Volume: theory against experiment

Sc2O2S (P63/mmc). Calculations give 13.42 Å³/atom with r2SCAN+rVV10, 13.45 Å³/atom with HSE06, 13.4 Å³/atom with PET-OMat-S+D3(BJ) (machine-learned potential), 13.29 Å³/atom with PBEsol, 13.7 Å³/atom with PBE, 13.4 Å³/atom with r2SCAN+D4, 13.47 Å³/atom with rev-vdW-DF2 and 13.52 Å³/atom with r2SCAN. Measurements give 13.43 Å³/atom (diffraction).

Na6Sn2S7 (C2/c). Calculations give 24.66 Å³/atom with r2SCAN, 25.71 Å³/atom with PBE and 24.39 Å³/atom with PET-OMAD-S (machine-learned potential). In the lab it is 24.72 Å³/atom (diffraction).

Tm2SiO5 (P21/c). Calculations give 12.06 Å³/atom with r2SCAN and 12.62 Å³/atom with B3LYP. Measurements give 12.20 Å³/atom (diffraction).

C18H26 (P-1). Calculations give 7.7 Å³/atom with r2SCAN+rVV10. Measurements give 8.24 Å³/atom (100 K, diffraction).

Tl2Ag2USe4 (C2/m). Calculations give 27.13 Å³/atom with PET-OMat-S (machine-learned potential), 24.91 Å³/atom with PBEsol and 25.9 Å³/atom with r2SCAN+rVV10. Measurements give 25.67 Å³/atom (100 K, diffraction).

LT-ZrMo2O8. Calculations give 18.13 Å³/atom with r2SCAN+SOC, 20.21 Å³/atom with MACE-MPA-0 (machine-learned potential), 17.9 Å³/atom with r2SCAN+rVV10, 18.66 Å³/atom with SevenNet-0+D3(BJ) (machine-learned potential), 18 Å³/atom with r2SCAN+D3(BJ)-ATM, 18.01 Å³/atom with PBEsol, 18.13 Å³/atom with r2SCAN and 18.32 Å³/atom with HSE06. In the lab it is 17.87 Å³/atom (diffraction).

CsCrF4 (P-62m). Calculations give 16.97 Å³/atom with PBEsol, 18.45 Å³/atom with PBE+U, 16.7 Å³/atom with r2SCAN+rVV10, 17.24 Å³/atom with r2SCAN+U, 18.45 Å³/atom with PET-OMat-S (machine-learned potential), 18.16 Å³/atom with PBE, 17.2 Å³/atom with r2SCAN and 16.76 Å³/atom with r2SCAN+U+rVV10. In the lab it is 17.28 Å³/atom (293 K, diffraction).

Ni3ZnGa3 (Ia-3d). Calculations give 12.96 Å³/atom with r2SCAN. Experiment gives 13.33 Å³/atom (diffraction).

KSb (P21/c). Calculations give 35.11 Å³/atom with LDA, 38.49 Å³/atom with MS2, 37.36 Å³/atom with PBEsol, 37.26 Å³/atom with r2SCAN+D3, 38.82 Å³/atom with HSE06, 37.81 Å³/atom with optB88-vdW, 38.58 Å³/atom with r2SCAN and 36.84 Å³/atom with PBE+D3. Measurements give 37.39 Å³/atom (diffraction) and 37.95 Å³/atom (diffraction).

FeSe (P4/nmm). Calculations give 22.31 Å³/atom with r2SCAN. Experiment gives 19.68 Å³/atom (293 K, diffraction) and 19.65 Å³/atom (293 K, diffraction).

cubic Li2S. Calculations give 15.07 Å³/atom with PBEsol, 15.21 Å³/atom with r2SCAN+rVV10, 14.57 Å³/atom with MACE-MPA-0+D3(BJ) (machine-learned potential), 14.39 Å³/atom with LDA, 15.23 Å³/atom with HSE06, 15.32 Å³/atom with AM05, 15.48 Å³/atom with PBE and 14.96 Å³/atom with HSEsol. In the lab it is 15.62 Å³/atom (diffraction).

La3Ge3Br2 (C2/m). Calculations give 27.86 Å³/atom with PBE and 27.24 Å³/atom with r2SCAN+rVV10. Experiment gives 27.17 Å³/atom (diffraction).